Computed values

| Formula | Symmetry | Case | Theory | Remark | Result | observed |
|---|---|---|---|---|---|---|
| rock-salt PbSe | Fm-3m | at 8 GPa | DFT (PBEsol) | without LO-TO splitting | top optical phonon 99 cm⁻¹ | PbSe (NaCl type, Fm-3m) at ambient pressure: zone-centre TO phonon 44 cm⁻¹ (77 K) |
| RhGa3 | Pm-3m | on the lattice of RhAl3 | r2SCAN meta-GGA | doubtful | mean Fermi velocity 4.689 10⁵ m/s | - |
| zinc-blende CdTe | F-43m | +3.6% biaxial strain in the (001) plane | PW91 | - | hole mass (harmonic mean over directions) 0.121 m_e | unstrained CdTe (F-43m): hole mass 0.63 m_e |
| InAlP2 | P-4m2 | +0.8% biaxial strain in the (100) plane | PBE+D3(BJ) | - | calculated smallest direct gap 1.733 eV | In0.5Al0.5P (zincblende random alloy, F-43m): smallest direct gap 2.6 eV (film, low-temperature optical absorption) |
| Mo | Im-3m | - | DFT (PBE) | - | density of states within about 0.4 eV of the Fermi level 0.663 states/eV per atom; Drude plasma energy (mean over directions) 8.531 eV; resistivity times mean free path, ρλ (mean over directions) 6.105 10⁻¹⁶ Ω m² | plasma energy 7.5 eV; Mo (Im-3m): product of resistivity and mean free path 7.7 10⁻¹⁶ Ω m² (film, 295 K, by Fuchs' model, Fuchs-Sondheimer fit of resistivity against thickness) |
| Pd2Si | P-62m | - | DFT (PBEsol) | - | density of states within about 0.2 eV of the Fermi level 0.224 states/eV per atom | - |
| vacancy-ordered double perovskite cesium hexachlorotitanate | - | ε_biax = +0.8% in the (001) plane | DFT (PBEsol) | - | lowest optical phonon at the zone centre (negative if imaginary) 47.21 cm⁻¹ | - |
| tetragonal NbMo2Al | P4/mmm | - | DFT (PBE) | - | volume 16.4 Å³ per atom | - |
| trigonal HfNbN | P3m1 | - | r2SCAN meta-GGA | - | volume 14.5 Å³ per atom | - |
| LaNi2Si2 | I4/mmm | - | rSCAN | - | density of states within about 0.2 eV of the Fermi level 0.736 states/eV per atom | - |
| hcp Sc | P63/mmc | - | WC | - | volume 23.6 Å³ per atom | volume 24.97 Å³/atom (diffraction) |
| tetragonal Zr2Ag | I4/mmm | ε_biax = +0.75% in the (001) plane | DFT (PBEsol) | without LO-TO splitting | top optical phonon 203 cm⁻¹ | - |
| cubic WRuGe2 | Fm-3m | - | r2SCAN meta-GGA | - | volume 14.4 Å³ per atom | - |
| cubic calcium disilicide | Fm-3m | - | DFT (PBEsol) | - | energy of formation 0.44 eV per atom | CaSi2 (C12, R-3m): formation enthalpy -151 kJ/mol (298 K) |
| trigonal CaMg2P2 | P-3m1 | - | DFT (PBEsol) | - | hole mass (harmonic mean over directions) 0.328 m_e; shear modulus (Hill average) 43.51 GPa; Young's modulus (Hill average) 105.2 GPa; elastic constant C11 122.2 GPa; elastic constant C12 40.75 GPa | - |
| cubic ordered Hf0.75Ti0.25 | Pm-3m | - | DFT (PBEsol) | - | density of states within about 0.4 eV of the Fermi level 1.496 states/eV per atom; highest zone-centre vibration of the computed cell 156.0 cm⁻¹; energy of mixing from Hf and Ti in the Fm-3m structure 21.59 meV/atom | - |
| GaAlN2 | R-3m | - | DFT (PBEsol) | - | lowest optical phonon at the zone centre (negative if imaginary) 194.6 cm⁻¹; mean lattice thermal conductivity at 300 K 17.95 W/(m K); lattice thermal conductivity across the c axis at 300 K 17.93 W/(m K); mean lattice thermal conductivity at 300 K with a single isotope of each element 18.06 W/(m K) | - |
| alpha-alane (aluminum hydride) | - | at p = 1.5 GPa | DFT (PBEsol) | without LO-TO splitting | top optical phonon 1943 cm⁻¹ | - |
| wurtzite MgSe | P63mc | at 3 GPa | HSE06@PBE | - | calculated band gap 3.81 eV | MgSe (zincblende, F-43m) at ambient pressure: band gap 4.0 eV |
| thallium indium disulfide-II | - | - | PET-OMAD-S (machine-learned potential) | - | elastic constant C44 26.16 GPa; Poisson's ratio (Hill average) 0.299; longitudinal speed of sound in a polycrystal 3.541 km/s; transverse speed of sound in a polycrystal 1.894 km/s; elastic Debye temperature 220.2 K | - |
| cubic magnesium silicide | Fm-3m | - | DFT-LDA | - | volume 20.4 Å³ per atom | volume 21.34 Å³/atom (diffraction) |
| rhombohedral Mg2TiSiO6 | R3 | - | DFT-LDA | - | bulk modulus 198 GPa | - |
| face-centered tetragonal indium | - | - | DFT-LDA | - | density of states within about 0.2 eV of the Fermi level 0.436 states/eV per atom; mean Fermi velocity 15.51 10⁵ m/s; Drude plasma energy (mean over directions) 11.02 eV; Drude plasma energy (in the basal plane) 11.21 eV; Drude plasma energy (along c) 10.63 eV; resistivity times mean free path, ρλ (mean over directions) 6.747 10⁻¹⁶ Ω m² | plasma energy 10.9 eV (unrestricted Drude plus two-Lorentz fit) |
| calcite lutetium borate | R-3c | - | SevenNet-l3i5 (machine-learned potential) | - | volume 11.4 Å³ per atom | volume 11.31 Å³/atom (diffraction) |